At the PBEsol level, a substitutional Al impurity at the Sn site (Al_Sn) in a sheet of SnSb2Te4 (under +1% of biaxial strain in its plane, 1 in 4) shows a substitutional energy of 0.4 eV.
At the PBEsol level, Zr3CN2 in P-3m1 shows a density of electronic states g(E) within roughly 0.4 eV on either side of the Fermi level of 0.282 states/eV per atom.
According to PBEsol, the (0001) surface of C40 NbSi2 in P6422 (6.6 Å film) has an average nearest-neighbor distance of 2.579 Å, a film thickness (nucleus to nucleus) of 4.453 Å and a minimum atomic pair distance r_min of 2.552 Å.
According to HSE06, a substitutional Hf impurity at the Zr site (Hf_Zr) (site 2 of 2) in Zr2GeSiO8 in I-4 (1 in 4) has a computed largest gap near E_F of 5.811 eV and a computed E_gap (HOMO-LUMO) of 5.811 eV.
According to PET-OMAD-S (machine-learned potential), the (100) surface of Rb2S3 in Cmc21 (14.7 Å film) has a surface energy per unit area of 0.2 J/m2.
At the rev-vdW-DF2 level, a two-dimensional (2D) nanosheet of InGa3Se4 in Cm (2 layers) shows a computed E_g (direct) of 1.218 eV.
At the LDA level, neutral Cd on the Te site (Cd_Te) in Cd4S2SeTe in Pm (32-atom cell, from the pure elements) (remark: doubtful: it includes the strain energy of another functional's geometry) shows a formation energy of 2.6 eV.
At the r2SCAN level, Ti2CN in R-3m shows a lattice parameter a of 3.031 Å and a lattice parameter c of 29.71 Å.
At the HSE06 level, a (001) film of LaBi (about 10 Å thick, with Ga for the outermost La) (remark: doubtful: this k-mesh is coarse for a metal) shows a workfunction of 4.8 eV.
According to LDA, In4SbAs3 in P-43m (remark: doubtful: it includes the strain energy of another functional's geometry) has an alloy formation enthalpy from the F-43m parent compounds InSb and InAs of 17.18 meV per atom.
According to HSE06@PBE, the (010) surface of Ga2S2Se in Cc (9.8 Å film) has a conduction band minimum below the vacuum level of 4.2 eV.
At the PET-MAD-S 1.6 (machine-learned potential) level, LiSbTe2 in P-3m1 shows an average volume per atom of 28 A^3/atom.
At the r2SCAN level, the (100) surface of Cd4HgTe5 in Imm2 (4.6 Å film) (remark: doubtful: it includes the strain energy of another functional's geometry) shows a surface energy per unit area of 0.2 J/m2.
At the rev-vdW-DF2 level, a neutral Ta vacancy (6-fold site) in TaN in P-62m (36-atom cell) shows a density of electronic states g(E) within roughly 0.4 eV on either side of the Fermi level of 0.197 states/eV per atom.
At the mBJ level, a substitutional Fe impurity at the Ti site (Fe_Ti) in cubic SrTiO3 (1 in 8) shows a cell spin magnetic moment of 2 μ_B and a maximum atom-resolved spin moment of 1.550 μ_B.
At the r2SCAN level, a neutral N vacancy (V_N) (next to 1 Mg and 3 Ru) in MgRuN2 in R3m (28-atom cell, from the pure elements) shows a formation energy of 0.7 eV.
According to PBE+D4, a sheet of β-GaS in P63/mmc (2 layers) has a computed E_g of 2.0 eV. Experimentally, GaS (beta-GaS, hexagonal layered, P63/mmc) has a band gap of 2.44 eV (few layers, 10.3 nm, spectroscopic imaging ellipsometry).
According to rev-vdW-DF2, a two-dimensional (2D) nanosheet of TaSn3Se8 in C2/m (1 layer) has a workfunction of 5.8 eV.
According to r2SCAN, a neutral Si vacancy (V_Si) (next to 2 Mo, 5 Si and 3 W) in WMoSi4 in Cmmm (36-atom cell) has a mean radial shift ⟨Δr⟩ of the defect's first neighbours (negative if inward) of -0.023 Å and a max. displacement of host atoms of 0.143 Å.
According to PBEsol, TaNbP2 in Imm2 has an average volume per atom of 16 A^3/atom.
At the r2SCAN level, a neutral Mg vacancy (V_Mg) (site 1 of 3) in Mg2ZnO3 in P-3m1 (48-atom cell, from the pure elements) shows a formation energy of 8.9 eV.
At the MACE-MPA-0 (machine-learned potential) level, PdNiGe2 in Pmc21 shows a formation energy per atom of -0.4 eV/atom.
According to PBEsol, the (10-10) surface of α-BeO (11.7 Å film) has a conduction band minimum below the vacuum level of 1.3 eV. Experiment gives BeO (P63mc) an electron affinity of 1.5 eV.
According to revTPSS, neutral Al on the Sb site (Al_Sb) in Al2SbP in P-4m2 (32-atom cell) has a cell spin magnetic moment of 1.976 μ_B and a maximum atom-resolved spin moment of 0.143 μ_B.